Within CAM-B3LYP, hexagonal LiO (space group P63/mmc) is found to have a computed widest gap near the Fermi level of 8.053 eV and a computed gap between filled and empty levels of 8.053 eV. As measured, it has an optical gap of 3.0 eV (powder, 295 K, UV/Vis diffuse reflectance).
a (100)-oriented Hf<sub>2</sub>Zr<sub>2</sub>CN surface (space group No. 65) (11.3 Å film) was studied in r2SCAN+SOC (remark: doubtful: it includes the strain energy of another functional's geometry), where its surface energy equals 2.20 J/m².
Pt<sub>3</sub>PdSe<sub>8</sub> (space group No. 166) was studied in rVV10, where its density of states within about 0.4 eV of the Fermi level equals 0.227 states/eV per atom, its shear modulus (Hill average) equals 14.65 GPa, its Young's modulus (Hill average) equals 39.54 GPa, its elastic constant C11 equals 117.5 GPa, its elastic constant C12 equals 45.69 GPa and its elastic constant C13 equals 19.97 GPa.
Within r²SCAN, an O atom occupying a F lattice site (site 1 of 6) in PdAgF<sub>6</sub> (space group No. 2) (1 in 36) (remark: doubtful: the average over energy may be far from the value at the Fermi level itself, and can even change the other way) is found to have a density of states within about 0.4 eV of the Fermi level of 0.442 states/eV per atom.
Within HISS, Sr<sub>3</sub>HfV<sub>2</sub>O<sub>9</sub> (space group No. 164) is found to have a largest spin moment on one atom of 0.854 μB.
a (100)-oriented TaMnPt<sub>2</sub> surface (space group No. 139) (5.8 Å film) was studied in HSE06, where its computed band gap equals 0.00 eV.
Within r²SCAN, a Ga atom occupying an Al lattice site in HfRuCoAl (space group No. 216) (1 in 8) is found to have a lattice constant a of 6.112 Å, a mean distance from the doped site to its 8 nearest neighbours of 2.658 Å and a change in volume per atom of -0.021 %.
An Ag atom occupying a Ni lattice site in WCo<sub>2</sub>Ni (space group No. 123) (1 in 8) was studied in MS1 (remark: doubtful: the average over energy may be far from the value at the Fermi level itself, and can even change the other way), where its density of states within about 0.4 eV of the Fermi level equals 0.941 states/eV per atom.
Within LDA, the (010) surface of Y2ScIn3Se6 (space group C2/m) (12.0 Å film) is found to have a computed smallest direct gap of 1.024 eV.
A neutral Ni-on-Co antisite defect (site 1 of 3) in Co<sub>5</sub>Ni<sub>2</sub>Ga (space group No. 38) (32-atom cell) was studied in r²SCAN, where its mean outward shift of the defect site's first shell of neighbours equals -0.002 Å and its largest shift of a host atom equals 0.020 Å.
Within r2SCAN+SOC, the (100) surface of SnGe4C (space group I-4m2) (5.7 Å film, hydrogen-capped) (remark: doubtful: the gap is so narrow that the bands may be crossed or inverted) is found to have a computed smallest direct gap of 0.066 eV.
Within r²SCAN, a (010)-oriented CsNa<sub>2</sub>F<sub>3</sub> surface (space group No. 71) (4.6 Å film) is found to have an ionization potential of 6.69 eV.
Within vdW-DF3-opt1, a Sc atom occupying a Zr lattice site (6-fold site) in hexagonal zirconium monoxide (11.1% Sc) is found to have a density of states within about 0.4 eV of the Fermi level of 0.178 states/eV per atom.
a (100)-oriented BaGaSbF surface (space group No. 129) (4.8 Å film) was studied in r2SCAN+D3(BJ)-ATM+SOC, where its work function equals 3.60 eV.
Sr<sub>3</sub>Ni<sub>4</sub>Cu<sub>4</sub> (space group No. 121) was studied in SG4 (remark: doubtful: the average over energy may be far from the value at the Fermi level itself, and can even change the other way), where its density of states within about 0.4 eV of the Fermi level equals 0.789 states/eV per atom.
CaCu<sub>3</sub>SiGe<sub>3</sub>O<sub>12</sub> (space group No. 148) was studied in PBEsol, where its bulk modulus equals 227 GPa.
Within HSEsol+SOC, a (110)-oriented CaY<sub>2</sub>Se<sub>4</sub> surface (space group No. 74) (14.5 Å film) is found to have a computed smallest direct gap of 2.213 eV.
Within HSE06+D3(BJ), a Hf atom occupying a Nb lattice site in NbTe<sub>5</sub> (space group No. 63) (1 in 6) is found to have a substitution energy of -1.56 eV.
AgCd<sub>2</sub>GaSe<sub>4</sub> (space group No. 121) was studied in MACE-MPA-0 (machine-learned potential), where its volume equals 28.0 Å³ per atom.
Within SevenNet-0 (machine-learned potential), a neutral Y vacancy (site 2 of 3) in Y<sub>5</sub>Zr<sub>3</sub>N<sub>8</sub> (space group No. 166) (32-atom cell, from the pure elements) is found to have a defect formation energy of 4.00 eV.
Within PBEsol, EuZn<sub>2</sub>SiGe (space group No. 63) is found to have a volume of 18.2 Å³ per atom.
keatite (SiO2) (space group P43212) was studied in HSE06, where its computed widest gap near the Fermi level equals 7.556 eV and its computed gap between filled and empty levels equals 7.556 eV. As measured, SiO2 (amorphous, fused silica) has a band gap of 8.7 eV.
La<sub>3</sub>MnGa<sub>3</sub>Ge<sub>2</sub> (space group No. 189) was studied in HSE06 (remark: not the ground state), where its density of states within about 0.2 eV of the Fermi level equals 0.338 states/eV per atom, its spin polarisation near the Fermi level equals 10.86 % and its largest spin moment on one atom equals 4.080 μB.
Within PBEsol, a (100)-oriented Hf<sub>2</sub>ZrN surface (space group No. 52) (11.1 Å film) is found to have a surface energy of 2.66 J/m².
A Fe atom occupying a Pt lattice site (site 3 of 3) in TiVPt<sub>3</sub>Si<sub>5</sub> (space group No. 156) (1 in 9) was studied in r²SCAN, where its density of states within about 0.4 eV of the Fermi level equals 0.468 states/eV per atom.
Within r²SCAN, a C atom occupying a Se lattice site in sphalerite zinc selenide (1 in 16) (remark: doubtful: the moment doesn't fit the electron count, so bands are partly filled on this k-mesh) is found to have a net spin moment of the cell of 0.889 μB and a largest spin moment on one atom of 0.288 μB.
A Ba atom occupying an Y lattice site (15-fold site) in Mn5Si3-type Y<sub>5</sub>Si<sub>3</sub> (1 in 20) was studied in r2SCAN+SOC, where its density of states within about 0.4 eV of the Fermi level equals 0.586 states/eV per atom.
Within DD-r2SCANH, a La atom occupying a Sc lattice site (site 3 of 4) in Y<sub>2</sub>Sc<sub>4</sub>O<sub>9</sub> (space group No. 8) (1 in 8) is found to have a computed widest gap near the Fermi level of 6.265 eV and a computed gap between filled and empty levels of 6.265 eV.
MoWVSnS8 (space group Cm) was studied in r²SCAN (remark: doubtful: it includes the strain energy of another functional's geometry), where its energy of mixing from W2VSnS8 and Mo2VSnS8 in the Imm2 structure equals -1.621 meV/atom.
Within MS-B86bl, SrCd6Ag4 (space group P-6m2) is found to have a volume of 22.5 Å³ per atom.
FePt<sub>5</sub>Ni<sub>6</sub> (space group No. 71) was studied in EAM (force field), where its bulk modulus equals 204 GPa.
Within HSE06, a neutral Sc-on-In antisite defect in YSc<sub>3</sub>In<sub>2</sub>N<sub>6</sub> (space group No. 164) (36-atom cell) is found to have a computed widest gap near the Fermi level of 1.901 eV and a computed gap between filled and empty levels of 1.901 eV.